PtSiSb (Pbca): theory against experiment

Volume: calculated: DFT-r2SCAN 19.51 Å³/atom; HSE06+D3 18.42 Å³/atom; r2SCAN+rVV10 19.32 Å³/atom | experiment: 18.99 Å³/atom (diffraction)